Calculated properties

With PET-MAD-S 1.6+D3(BJ) (machine-learned potential), we obtain for rhombohedral Y$_2$ScInN$_4$ (R3m) an arithmetic mean of the Voigt and Reuss shear moduli of 108.8 GPa, a Young's modulus E in the Hill approximation of 269.1 GPa, an elastic constant C$_{11}$ of 331.4 GPa, an elastic constant C$_{12}$ of 97.00 GPa, an elastic constant C$_{13}$ of 83.46 GPa and an elastic constant C$_{33}$ of 341.2 GPa. With GGA-PBEsol, we obtain for a two-dimensional (2D) nanosheet of Nb$_3$S$_4$Se$_2$ (remark: doubtful) a work function of 5.8 eV. Calculations on trigonal W$_2$Mo$_2$S$_7$Te (P3m1) (+1.5% biaxial strain in the (0001) plane) with PET-OMAD-S+D3(BJ) (machine-learned potential) yield a mean atomic volume of 18 Å³/atom. Calculations on orthorhombic TiGeO$_4$ (Pmn2$_1$) with GGA-PBEsol yield an E$_{form}$ of -2.5 eV/atom. With MACE-MPA-0 (machine-learned potential), we obtain for CuBiSe2 (R3m) an E$_{form}$ of -0.2 eV/atom. Experimentally, CuBiSe2 (phase not stated) has a formation enthalpy of -105.9 kJ/mol (298 K, EMF). With GGA-PBE, we obtain for monoclinic Ta$_2$PAsS$_6$ (Cm) a calculated band-gap energy of 0.0 eV. Calculations on trigonal Pb$_3$SnC$_2$ (P$\bar{3}$m1) with PET-OMat-S (machine-learned potential) (remark: doubtful: it relaxed to a cell whose proportions differ from the given one's by over 8%) yield a lowest zone-center optical phonon frequency (negative if imaginary) of -25.84 cm-1. Calculations on tetragonal TaNb$_2$Ru$_3$ (P4/mmm) with GGA-PBE yield an E$_{form}$ of -0.2 eV/atom. Calculations on a sheet of VS2 (-1.2% biaxial strain in its plane) with MACE-MPA-0 (machine-learned potential) yield an E$_{strain}$ of 2.313 meV/atom and an average in-plane stress (tensile positive) of -1.073 N/m. With GLLB-SC, we obtain for tetragonal CdInGaSe$_4$ (I$\bar{4}$) (-3% biaxial strain in the (110) plane) a calculated band-gap energy of 2.0 eV. Calculations on orthorhombic Ru$_3$Cu (Pmm2) with r²SCAN+rVV10 yield a density of states within about 0.2 eV of the Fermi energy of 1.153 states/eV per atom and an avg. Fermi velocity v$_F$ of 2.962 10⁵ m/s. With r²SCAN+D3(BJ), we obtain for tetragonal InBN$_2$ (P$\bar{4}$m2) an elastic constant C$_{33}$ of 448.7 GPa, an elastic constant C$_{44}$ of 116.8 GPa, a ν$_H$ of 0.281, a longitudinal sound velocity v$_l$ (polycrystalline) of 7.696 km/s, a shear sound speed (polycrystalline) of 4.244 km/s and a Debye temperature from elastic constants of 654.8 K. Calculations on trigonal InNO$_4$ (P3$_2$21) (-3% uniaxial strain along [11-20], other dimensions held) with GGA-PBE yield an average nearest-neighbour interatomic distance of 1.516 angstrom, a distance from nitrogen to the closest atom in its first coordination shell of 1.373 angstrom and a longest N bond length in the first coordination shell of 1.394 angstrom. With GGA-PBEsol, we obtain for tetragonal ZnSiBi$_2$ (P4/mmm) an E$_{form}$ of 0.4 eV/atom. Calculations on trigonal PbHgTe$_2$ (P3m1) with HSE yield a calculated band-gap energy of 0.8 eV. Calculations on hexagonal MoWS$_2$Se$_2$ (P$\bar{6}$m2) with PBE+D3(BJ) yield a m$_h$* (harmonic average over directions) of 0.760 m_0. With GFN1-xTB (tight binding), we obtain for rhombohedral TiSi$_6$C$_7$ (R3m) (+1.5% uniaxial strain along [0001]) a m$_h$* (harmonic average over directions) of 1.244 m_0, an E$_{strain}$ of 2.655 meV/atom and a uniaxial tensile stress (negative in compression) of 5.013 GPa. With r²SCAN+rVV10, we obtain for tetragonal CsKY$_2$Cd$_2$N$_4$ (I$\bar{4}$2m) (+1.6% biaxial strain in the (001) plane, other dimensions held) a conduction-band effective mass of 0.25 m_0. Calculations on Cu (Fm-3m) with GFN1-xTB (tight binding) yield a longitudinal sound velocity v$_l$ (polycrystalline) of 3.565 km/s, a shear sound speed (polycrystalline) of 1.540 km/s and a Debye temperature from elastic constants of 215.0 K. When Cu (Fm-3m) is measured, the longitudinal speed of sound is 4759 m/s (fcc, bulk waves), the transverse speed of sound is 2.26 km/s (polycrystal, 293 K) and the Debye temperature is 343 K (low-temperature value). With PET-OMat-S (machine-learned potential), we obtain for tetragonal SrTaO$_2$Se (P4/mmm) (remark: without LO-TO splitting) a maximum zone-center phonon frequency (no LO-TO splitting) of 452 cm-1. Calculations on rhombohedral rubidium hexafluoroarsenate(V) (R$\bar{3}$) with GGA-PBEsol (remark: doubtful: two programs disagree under PBEsol) yield a mean atomic volume of 16 Å³/atom. With r²SCAN0, we obtain for monoclinic Na$_6$SiWO$_8$ (P2) (+0.5% biaxial strain in the (100) plane) a calculated band-gap energy of 5.6 eV. With SevenNet-0 (machine-learned potential), we obtain for rhombohedral AlV$_3$O$_6$ (R3) an arithmetic mean of the Voigt and Reuss shear moduli of 41.31 GPa, a Young's modulus E in the Hill approximation of 115.2 GPa, an elastic constant C$_{11}$ of 248.1 GPa, an elastic constant C$_{12}$ of 174.7 GPa, an elastic constant C$_{13}$ of 136.3 GPa and an elastic constant C$_{33}$ of 245.5 GPa. Calculations on trigonal SrZn$_2$P$_2$ (P$\bar{3}$m1) with GGA-PBEsol yield an a of 4.048 angstrom, a c lattice constant of 7.021 angstrom, a density of 4.672 g/cm3, an average nearest-neighbour interatomic distance of 2.551 angstrom, a distance from phosphorus to the closest atom in its first coordination shell of 2.432 angstrom and a longest P bond length in the first coordination shell of 2.497 angstrom. When it is measured, a = 4.1 Å (powder, Guinier X-ray diffraction).